Computed values

LaLuO3 (space group P-3m1) | mBJ | harmonic average of the effective mass of holes over crystal directions 9.257 mₑ
orthorhombic WNbSi₄ (space group Amm2, #38), under biaxial strain of +2.25% in the (010) plane, other dimensions fixed | DFT (PBE) | calculated bandgap 0.00 eV
calcite-type ScBO₃ | RPBE | calculated minimum direct band gap 4.125 eV
face-centered cubic Ni | DFT (PBE) (remark: doubtful: it includes the strain energy of another functional's geometry) | total energy with respect to the body-centered cubic phase -101.9 meV/atom
shandite (Pb₂Ni₃S₂) | DFT (PBEsol) | cell volume per atom 17.2 Å³/atom [measured: volume 17.51 Å³/atom (diffraction)]
SrTiO3 (space group Amm2) | HSE03 | calculated minimum direct band gap 3.720 eV [measured: SrTiO3 (Pm-3m): smallest direct gap 3.74 eV (photoelectrolysis quantum efficiency)]
tetragonal Ni₃Co₃Mg₂C₂ (space group P4̄m2, #115) | DFT (LDA) (remark: doubtful: it includes the strain energy of another functional's geometry) | enthalpy of formation -0.07 eV per atom
tetragonal HfAl₂PbO₆ (space group P4/mmm, #123) | DFT (r2SCAN) | density 8.780 g/cm^3 | average nearest-neighbor distance 1.982 Å | unit-cell edge length a 3.690 Å | unit-cell parameter c 7.440 Å | average nearest-neighbor distance at the 12-coordinate Pb site 2.750 Å
cubic LaSrAgTeO₆ (space group F4̄3m, #216) | MACE-MPA-0 (machine-learned potential) | enthalpy of formation -1.92 eV per atom
CoPtPdNi (space group Pmmm) | PET-OMat-S (machine-learned potential) | bulk elastic modulus 176 GPa
hexagonal PdNi₃ (space group P6̄m2, #187) | PET-OMat-S (machine-learned potential) | second-order elastic constant C44 47.42 GPa | isotropic Poisson ratio (VRH) 0.350 | polycrystalline longitudinal sound velocity 5.311 km/s | polycrystalline shear wave velocity 2.554 km/s | Debye temperature from elastic constants 372.0 K
PdCo5 (space group P-6m2), -2.4% biaxial strain in the (11-20) plane | MEAM (force field) | strain energy Es 15.59 meV/atom | average in-plane normal stress (+ tensile, − compressive) -8.834 GPa
NiNbSi2 (space group Pmmm) | MACE-MPA-0 (machine-learned potential) (remark: doubtful: it relaxed to a cell whose proportions differ from the given one's by over 8%) | enthalpy of formation -0.38 eV per atom
GeSSe, sheet, on the lattice of SnSSe | DFT (r2SCAN) | calculated bandgap 0.74 eV
Zr2Se3Te, sheet | DFT (LDA) | DOS within ~0.2 eV of EF 0.199 states/eV per atom
rhombohedral InAgTe₂ (space group R3m, #160) | AM05 | DOS within ~0.2 eV of EF 0.456 states/eV per atom | ⟨vF⟩ 6.085 10⁵ m/s
rhombohedral AlInPAs (space group R3m, #160), biaxially strained by -0.5% in the (0001) plane | DFT (r2SCAN) | harmonic average of the effective mass of holes over crystal directions 0.212 mₑ
TiZr₂Se₆, sheet | BLYP | calculated bandgap 0.00 eV
trigonal MoWS₃Se (space group P3m1, #156) | HSE06@PBE | calculated bandgap 1.22 eV
TiVO4 (space group Pc), -2.25% uniaxial strain along [010] | DFT (PBEsol) | net magnetic moment μ 0.17 μ_B/atom
orthorhombic HfTi₂CN₂ (space group Immm, #71), at 12 gigapascals | PET-OMAD-S (machine-learned potential) | cell volume per atom 9.8 Å³/atom
tetragonal WSnTe₈ (space group P422, #89) | PET-OMat-S (machine-learned potential) | bulk elastic modulus 17 GPa
orthorhombic CuTlO (space group Cmcm, #63) | DFT (LDA) | lowest zone-centre optic mode frequency (negative when imaginary) -91.94 1/cm
cubic AlAgSc₂ (space group F4̄3m, #216) | PET-MAD-S 1.6 (machine-learned potential) | second-order elastic constant C11 63.24 GPa | second-order elastic constant C12 85.85 GPa | second-order elastic constant C44 12.10 GPa